{"compound": "Nb₄TaN₅", "space_group": "#166", "system": "at 4 GPa", "method": "DFT-PBEsol", "ΔV/V [%]": -1.152}
{"compound": "B2 AuMg", "system": "at 12 GPa", "method": "LAK", "D(E) averaged from about 0.2 eV below to about 0.2 eV above EF [states/eV per atom]": 0.240, "Fermi-surface average of vF [10⁵ m/s]": 14.04}
{"compound": "stannite copper manganese tin sulfide", "method": "DFT-PBEsol", "cell volume per atom [A^3/atom]": 20}
{"compound": "KBBF (Be₂KBO₃F₂)", "space_group": "#155", "system": "-2.25% biaxial (0001) strain at constant perpendicular cell length", "method": "PBE0@PBE", "calculated bandgap energy [eV]": 8.6, "lab value": "unstrained Be2KBO3F2 (R32): optical gap = 8.45 eV (UV absorption edge)"}